First-principles data

HSE06@PBE gives tetragonal AlBN₂ (P4̄m2) ((110) plane strained biaxially by -3%) a calculated E_gap of 3.80 eV.
MEAM (force field) gives orthorhombic Mn₃Co₂Ni₇ (Pmmm) (-0.75% axial strain in the [100] direction) an E(ε) − E(0) of 0.268 meV per atom and a uniaxial stress σ (positive in tension) of -1.003 GPa.
SevenNet-l3i5 (machine-learned potential) gives tetragonal CaTaNO₂ (P4/mmm) an E_f of -2.28 eV/atom.
v2-sregTM predicts that hexagonal zirconium monotelluride (P6̄m2) (+3% axial strain in the [11̄00] direction) (remark: doubtful: the average over energy may be far from the value at the Fermi level itself, and can even change the other way) has a density of states within about 0.2 eV of the Fermi energy of 0.159 states/eV per atom.
rev-vdW-DF2 predicts that rhombohedral Ge₃In₂Te₆ (R3̄m) has a volume per atom of 28.9 A^3/atom.
HSE predicts that triclinic CuMoSe₄ (P1̄) (P1̄ chemical order, 0% hetero-pairs) has a density of states within about 0.4 eV of the Fermi energy of 0.398 states/eV per atom.
GGA-PBEsol predicts that tetragonal InGaSe₂ (P4/mmm) has a volume per atom of 22.4 A^3/atom.
PBEsol+DMFT gives CdCrRh2 (P4/mmm) a largest screened d-shell local moment in the paramagnetic phase of 1.044 μB, a largest equal-time local magnetic moment of any d shell of 2.332 μB and a quasiparticle mass enhancement factor m*/mb of 1.709.
EAM (force field) predicts that tetragonal Ti₃Co₄Al (P4/mmm) has a lowest q = 0 optical phonon frequency ν_opt (minus sign if imaginary) of -27.91 cm^-1.
SevenNet-l3i5+D3(BJ) (machine-learned potential) predicts that MgCdBe2Te4 (P3m1) has a volume per atom of 27.9 A^3/atom.
r²SCAN+D3(BJ) gives triclinic C₁₀H₅ClSe₃ (P1̄) an E_f of 0.15 eV/atom.
GGA-PBEsol predicts that tetragonal Mn₄Pd₄Pt₅ (I4/m) has a magnetic moment per atom of 1.31 μ_B/atom.
HSE predicts that Ti2RuNiBi2 (I-42d) (+1.6% biaxial strain in the (001) plane, other dimensions held) has a calculated E_gap of 0.62 eV.
GGA-PBEsol gives rhombohedral CdHg₃S₄ (R3m) (+2.4% [11̄00] uniaxial strain, lateral dimensions fixed) an E(ε) − E(0) of 3.721 meV per atom and a uniaxial stress σ (positive in tension) of 2.083 GPa.
SevenNet-0 (machine-learned potential) gives orthorhombic Ti₂TaRh (Ama2) a volume per atom of 16.2 A^3/atom.
r²SCAN predicts that tetragonal Cs₂NaNbOF₅ (I4mm) (-1% axial strain in the [110] direction) has a volume per atom of 17.3 A^3/atom.
r²SCAN predicts that tetragonal Ir₄Ru₅ (I4/mmm) has a volume per atom of 13.9 A^3/atom.
PBEsol+DMFT predicts that Mn3AuN (P-4m2) (+3% biaxial strain in the (110) plane, other dimensions held) has a largest screened d-shell local moment in the paramagnetic phase of 3.737 μB and a largest equal-time local magnetic moment of any d shell of 3.868 μB.
PET-MAD-S 1.6 (machine-learned potential) predicts that Nb3Au2 (I4/mmm) has a bulk modulus K of 147 GPa.
DFT-LDA predicts that Ba2IrHgN (P4/mmm) (remark: without LO-TO splitting) has a maximum zone-center phonon frequency (no LO-TO splitting) of 827 cm^-1.
GGA-PBEsol predicts that trigonal Nb₄Mo₃Co₂ (P3̄m1) has a density of states within about 0.2 eV of the Fermi energy of 1.014 states/eV per atom, a spin polarisation near the Fermi level of 11.57 % and a maximum site-projected spin moment of 0.922 μB.
HSE predicts that tetragonal Y₂ZnSi (P4/mmm) (in the La₂ZnSi lattice) (remark: doubtful) has a density of states within about 0.2 eV of the Fermi energy of 0.460 states/eV per atom.
r²SCAN+D3(BJ) gives orthorhombic K₂TlPO₄ (Imm2) (remark: doubtful) a me* of 1.02 m0.
r²SCAN gives perovskite cadmium metatitanate (Pnma) (remark: doubtful) a me* of 0.89 m0.
r²SCAN+rVV10 gives C13H12Cl2N2OZn (P-1) (remark: doubtful) a hole effective mass mh* harmonically averaged over directions of 7.241 m0.
CAM-B3LYP gives famatinite-type In₃GaAs₄ (+3% [001] uniaxial strain, lateral dimensions fixed) a calculated min. direct gap of 2.266 eV. Experiment gives unstrained In0.75Ga0.25As (alloy, F-43m) a band gap of 0.57 eV (12 K, band-to-band photoluminescence peak).
HISS gives cubic Np₃Tl (Pm3̄m) a density of states within about 0.2 eV of the Fermi energy of 0.551 states/eV per atom, a spin polarisation near the Fermi level of 34.18 % and a maximum site-projected spin moment of 4.374 μB.
SevenNet-0 (machine-learned potential) predicts that NbW7 (P4/mmm) (at 4 GPa) has a volume per atom of 16.2 A^3/atom.
HSE06+D3 predicts that tetradymite-type Sb2SeTe2 (R-3m) (+3.6% shear strain between [1-100] and [0001]) has a calculated min. direct gap of 0.262 eV, an E(ε) − E(0) of 1.742 meV per atom and a shearing stress (τ) of 0.459 GPa. Measurements on unstrained Sb2SeTe2 (R-3m) find a band gap of 0.34 eV (296 K, optical transmission).
SevenNet-0 (machine-learned potential) predicts that trigonal TiTaMn₄ (P3̄m1) has a lowest q = 0 optical phonon frequency ν_opt (minus sign if imaginary) of 62.49 cm^-1.
r²SCAN gives monoclinic MnCoPd₂Ni₂ (P2/m) a lowest q = 0 optical phonon frequency ν_opt (minus sign if imaginary) of 50.73 cm^-1.
r²SCAN predicts that AuRh7 (Fm-3m) has a density of states within about 0.2 eV of the Fermi energy of 1.594 states/eV per atom.